First-principles data

Task: estimate the LDA result for a neutral Al vacancy (site 3 of 5) in Ga3Al5P4Sb4 (R3m) (48-atom cell, from the pure elements) (remark: doubtful: it includes the strain energy of another functional's geometry).
Answer: ΔE_f 3.5 eV

Task: estimate the PET-OMAD-S (machine-learned potential) result for the (100) facet of Sr4PdPb (Pmn2_1, #31) (5.3-Å-thick slab).
Answer: surface energy per unit area 0.3 J/m2

Q: What does LDA give for the (110) facet of SiGe (Imm2, #44) (3.4 Å layer with hydrogen surface passivation)?
A: The electron affinity (EA) is 2.9 eV.

Q: What does PET-OMat-S (machine-learned potential) give for the (100) facet of Cu2As (P4/nmm, #129) (9.4-Å-thick slab)?
A: The surface energy per unit area is 0.8 J/m2.

Task: estimate the PBE result for LaYAl2O6 (P4/mmm, #123) (remark: doubtful: it includes the strain energy of another functional's geometry).
Answer: ΔH_mix relative to LaAlO3 (Pm-3m) and YAlO3 (Pm-3m) 4.089 meV per atom

Task: estimate the LDA result for AuIn2Ag2 (Fmm2, #42).
Answer: electronic density of states near the Fermi level (within about 0.4 eV) 0.280 states/eV per atom

Q: What does LDA give for the (0001) facet of gray antimony (Sb) (3.7-Å-thick slab)?
A: The calculated minimum direct band gap is 0.933 eV.

Q: What does PBEsol give for S-site Cl (Cl_S) (next to 1 Be and 3 Zn) in Mg2BeZn2S5 (R3m, #160) (sublattice concentration 1/20) (remark: doubtful)?
A: The total magnetic moment per cell is 0.329 μ_B and the largest local spin magnetic moment μ_spin is 0.016 μ_B.

Q: What does PBE give for Na2Au (I4/mcm, #140)?
A: The electronic density of states near the Fermi level (within about 0.2 eV) is 0.308 states/eV per atom.

Task: estimate the PBE result for the (110) facet of fcc copper (11.3-Å-thick slab) (remark: doubtful: it includes the strain energy of another functional's geometry).
Answer: surface energy per unit area 1.7 J/m2
Experimentally, Cu (Fm-3m) has a mean surface energy of 1.73 J/m² (at high temperature, in vacuum or inert gas, zero creep).

Q: What does BLYP give for a free-standing 2D crystal of Nb2CS2?
A: The electronic density of states near the Fermi level (within about 0.4 eV) is 0.317 states/eV per atom.

Q: What does r2SCAN give for a neutral missing Zr atom (v_Zr) (site 1 of 2) in HfZr3Nb2N6 (P-6m2, #187) (48-site supercell, all Δμ = 0 relative to the elemental phases)?
A: The ΔE_f is 2.8 eV.

Q: What does PBEsol give for the (110) surface of RuCoAl2 (P4/mmm) (4.1 Å film)?
A: The surface energy per unit area is 2.5 J/m2.

Q: What does PBE give for the (001) facet of pyrite-type copper diselenide (9.1-Å-thick slab)?
A: The electronic density of states near the Fermi level (within about 0.2 eV) is 0.670 states/eV per atom.

Task: estimate the PBEsol result for Al3GaPN3 (P6_3mc, #186) (remark: doubtful: it includes the strain energy of another functional's geometry).
Answer: E_form -1.0 eV/atom

Task: estimate the LAK result for a neutral missing Te atom (v_Te) (site 5 of 9) in a sheet of Bi5SbTe9 (30-atom supercell).
Answer: valence band maximum below the vacuum level 5.0 eV

Q: What does PBE give for a neutral Zn antisite on the Cd site (Zn_Cd) (site 2 of 2) in MgCd2ZnO4 (Pm, #6) (32-site supercell, all Δμ = 0 relative to the elemental phases)?
A: The ΔE_f is -0.8 eV.

Q: What does rVV10 give for the (0001) facet of hexagonal tungsten silicide (8.9-Å-thick slab)?
A: The vacuum work function is 4.5 eV.
Experimentally, WSi2 (I4/mmm) has a work function of 4.7 eV (approximate mid-value of reported values).

Task: estimate the GLLB-SC result for a sheet of α-HgI2 (P42/nmc) (1 layer) (remark: doubtful).
Answer: hole eff. mass (directional harmonic avg.) 0.821 m₀

Q: What does SevenNet-l3i5 (machine-learned potential) give for BaSO3 (Pnma)?
A: The θ_D^el is 266.6 K.

Task: estimate the PBE result for zinc-blende gallium mononitride.
Answer: mean atomic volume 12 Å3/atom
In experiments on GaN (P63mc), the volume is 11.52 Å³/atom (diffraction).

Q: What does optB86b-vdW give for a free-standing 2D crystal of WSSe (Cm, #8) (2-layer) (remark: doubtful)?
A: The electron affinity (EA) is 4.1 eV.

Q: What does WC give for the (11-20) facet of LiCuClBr (P3m1, #156) (9.7-Å-thick slab) (remark: doubtful: it includes the strain energy of another functional's geometry)?
A: The surface energy per unit area is 0.1 J/m2.

Task: estimate the HSE06 result for a sheet of HfSnS2Se2 (Pm) (1 layer).
Answer: calculated band gap 0.0 eV

Q: What does PBEsol give for neutral O at an interstitial site (O_i) in ScAlN2 (R-3m, #166) (28-atom supercell)?
A: The greatest distance moved by any host atom is 0.455 angstrom.

Task: estimate the HSE06 result for BaSrTi2O6 (BST 50/50) (Amm2, #38).
Answer: calculated maximum bandgap in the neighbourhood of the Fermi energy 3.325 eV and calculated energy of the lowest unoccupied state relative to the highest occupied state 3.325 eV
In the lab, Ba0.5Sr0.5TiO3 (alloy, Pm-3m) shows an optical gap of 3.2 eV (film, spin-coated at 8000 rpm on Si, annealed at 850 C, Tauc plot from reflectance).

Q: What does HSE06@PBE give for the (010) facet of orthorhombic zinc germanium dinitride (Pna2_1, #33) (16.2-Å-thick slab)?
A: The calculated minimum direct band gap is 2.839 eV.
Experiment gives ZnGeN2 (Pna21) a band gap of 3.4 eV (vapor-liquid-solid grown, photoluminescence).

Task: estimate the PBEsol+D3(BJ) result for the (11-20) surface of ZnSiN2 (R3m) (6.1 Å film).
Answer: electron affinity (EA) 4.3 eV

Q: What does PBEsol give for MnP-type palladium monosilicide?
A: The mean atomic volume is 15 Å3/atom.
Experimentally, PdSi (Pnma) has a volume of 14.65 Å³/atom (diffraction).

Task: estimate the PBE+D3(BJ) result for Br substituting for S (site 4 of 4) in MoVS4 (P-3m1) (12.5% Br).
Answer: electronic density of states near the Fermi level (within about 0.4 eV) 0.456 states/eV per atom, degree of spin polarisation around E_F -11.43 %, total magnetic moment per cell 1.322 μ_B and largest local spin magnetic moment μ_spin 0.635 μ_B

Task: estimate the PBE result for Pt-site Ga (Ga_Pt) in CoPtSi4 (R-3m, #166) (with 25% gallium).
Answer: length of lattice vector a 3.877 angstrom, lattice constant c 20.29 angstrom, mean distance between the dopant and its 8 nearest neighbours 2.571 angstrom and atomic volume change ΔΩ/Ω_0 1.114 %

Task: estimate the LDA result for In3GaAl3As7 (Cm).
Answer: calculated energy of the lowest unoccupied state relative to the highest occupied state 0.064 eV